Computed values

Task: estimate the PBE+D3(BJ) result for Mo₂VReS₈ in P6̄m2 (+2% biaxial strain in the (0001) plane, other dimensions held).
Answer: density of states within about 0.4 eV of the Fermi level 0.335 states/eV per atom, largest spin moment on one atom 0.622 μB, energy relative to the unstrained cell 8.271 meV/atom and mean in-plane stress, positive in tension 4.098 GPa

Q: What does HSE06@PBE give for wurtzite-derived zinc silicon nitride (at 5 GPa)?
A: The calculated smallest direct gap is 5.390 eV.

Q: What does PBE give for Ca2PI in R-3m (+2.4% uniaxial strain along [11-20], other dimensions held)?
A: The lowest optical phonon at the zone centre (negative if imaginary) is 54.27 cm⁻¹, the mean electronic relative permittivity is 5.856 and the long-wavelength refractive index (mean over directions) is 2.420.

Q: What does PBE give for Hf₂Ti₂AlN₃ in P3̄m1 (-0.75% biaxial strain in the (0001) plane)?
A: The density of states within about 0.4 eV of the Fermi level is 0.282 states/eV per atom.

Task: estimate the PBE result for BaPbZr₂O₆ in P4/mmm.
Answer: mean electron mass 0.90 m_e

Task: estimate the r2SCAN result for LiBiGe2O6 in P4/mmm (at 12 GPa).
Answer: lowest optical phonon at the zone centre (negative if imaginary) -215.9 cm⁻¹

Q: What does r2SCAN give for GeSn₂N₄ in P2₁/m (+3% uniaxial strain along [001])?
A: The energy relative to the unstrained cell is 5.380 meV/atom and the uniaxial stress, positive in tension is 4.000 GPa.

Task: estimate the LDA result for Sc₂InGaS₆ in Cm (+2% biaxial strain in the (001) plane, other dimensions held).
Answer: hole mass (harmonic mean over directions) 0.651 m_e

Task: estimate the r2SCAN result for PbCu₂S₂ in I4/mmm.
Answer: energy of formation -0.35 eV/atom

Q: What does PBEsol give for a nanosheet of HfZrS₂Se₂ (-2% biaxial strain in its plane)?
A: The ionization energy is 5.61 eV.

Task: estimate the r2SCAN result for Ga₃AlIn₂N₆ in P31m (remark: without LO-TO splitting).
Answer: top optical phonon 741 cm-1

Q: What does MACE-MPA-0 (machine-learned potential) give for V3Mn3Pb2 in Pm (remark: without LO-TO splitting)?
A: The top optical phonon is 196 cm-1.

Task: estimate the r2SCAN result for LuAlZrO₅ in Amm2 (at 6 GPa).
Answer: volume 12.7 Å³/atom

Task: estimate the r2SCAN result for VTaO₄ in Cmmm.
Answer: spin polarisation near the Fermi level 98.75 % and largest spin moment on one atom 1.537 μB

Q: What does PBEsol give for Sn₂SiGeO₈ in Cmmm (at 8 GPa)?
A: The longest distance from Si to its first shell of neighbours is 1.831 Å and the change in volume is -3.246 %.

Q: What does AM05 give for CaFe2PbO6 in P4/mmm (remark: doubtful: it includes the strain energy of another functional's geometry)?
A: The energy of formation is -1.63 eV/atom.

Q: What does PET-MAD-S 1.6+D3(BJ) (machine-learned potential) give for Sr₂ZnTeO₆ in C2/m (+1.5% biaxial strain in the (001) plane)?
A: The volume is 12.7 Å³/atom.

Task: estimate the PBEsol result for RuIr in Cmmm (remark: doubtful).
Answer: net moment 0.39 μB/atom

Q: What does PBEsol give for NaZnAs in P4/nmm (+1.5% biaxial strain in the (001) plane)?
A: The strain normal to the (001) plane is -0.892 %.

Task: estimate the PBE result for Al₃PAs₂ in P3m1.
Answer: mean electron mass 0.33 m_e

When unstrained AgTaN2 (R-3m) is measured, a = 3.141, c = 18.81 Å (powder).
Task: estimate the r2SCAN result for delafossite AgTaN₂ (+1% biaxial strain in the (0001) plane).
Answer: lattice constant a 3.174 Å, lattice constant c 18.82 Å, density 9.616 g/cm³, mean distance to the nearest neighbour 2.099 Å, shortest distance from Ag to its first shell of neighbours 2.097 Å and longest distance from Ag to its first shell of neighbours 2.097 Å

Task: estimate the rSCAN result for TiZr₂Ta₅Si₄ in Cmm2 (-1% uniaxial strain along [010]).
Answer: density of states within about 0.4 eV of the Fermi level 0.555 states/eV per atom

Task: estimate the PBEsol result for Nb₃Mo₃PtAl in Pmm2 (-1.5% biaxial strain in the (100) plane).
Answer: volume 15.6 Å³/atom

Q: What does PBE+D3(BJ) give for platinum disulfide (PtS₂) in P3̄m1 (+2% biaxial strain in the (0001) plane)?
A: The strain normal to the (0001) plane is -2.912 %.

Q: What does LDA give for GeBi₂Te₄ in R3m (remark: doubtful)?
A: The mean electron mass is 0.11 m_e.

Q: What does PET-OMat-S (machine-learned potential) give for WMo in Cmme (at 12 GPa)?
A: The volume is 15.4 Å³/atom.

Task: estimate the mBJ result for Li₂NbSbO₆ in R3.
Answer: calculated smallest direct gap 4.088 eV

Task: estimate the PBE result for monoclinic Cr₃Se₄.
Answer: mean distance from the Se site to its first shell of neighbours 2.587 Å

Task: estimate the PET-OMat-S (machine-learned potential) result for FeCo2Ni in P4/mmm (-1% uniaxial strain along [100]).
Answer: energy relative to the unstrained cell 0.380 meV/atom and uniaxial stress, positive in tension -1.117 GPa

Q: What does PBE give for Sm4Ni9Ge2Si3 in R-3m?
A: The volume is 15.3 Å³/atom.

Q: What does LDA give for TiRuO₄ in P4̄2₁m (-1% biaxial strain in the (100) plane)?
A: The volume is 10.1 Å³/atom.

Q: What does MACE-MPA-0 (machine-learned potential) give for SiGe in Ama2 (+3% shear strain between [001] and [010])?
A: The energy relative to the unstrained cell is 3.536 meV/atom and the shear stress is 1.736 GPa.